Calculated properties

Cd2IP3 [C2/c, No. 15] by HSE -> calculated minimum direct band gap 2.31 eV, calculated band gap with SOC 1.78 eV, calculated SOC-corrected minimum direct gap 2.28 eV [observed: band gap = 1.74 eV (powder); Cd2IP3 (Cc): band gap = 1.83 eV]
Br2CeI4Rb2 [C2/m, No. 12] by r2SCAN+rVV10 -> calculated minimum direct band gap 0.97 eV, calculated band gap with SOC 0.87 eV
CrNiO6Sb [P4_2nm, No. 102] by r2SCAN+U -> calculated minimum direct band gap 0.25 eV, calculated band gap with SOC 0.21 eV
Ba2Gd2O5 [P4mm, No. 99] by HSE -> calculated minimum direct band gap 3.90 eV
TiSnF6 [C2/m] by HSE -> calculated minimum direct band gap 3.86 eV, calculated band gap with SOC 3.79 eV, calculated SOC-corrected minimum direct gap 3.85 eV
Br6Cs2InSc [R-3, No. 148] by HSE -> calculated minimum direct band gap 3.14 eV, calculated band gap with SOC 3.12 eV
C12H12N4O8P2Zn2 [P2_1/c, No. 14] by HSE -> calculated minimum direct band gap 4.63 eV, calculated band gap with SOC 4.63 eV
Br6In2NpRb [R3, No. 146] by HSE -> calculated minimum direct band gap 3.66 eV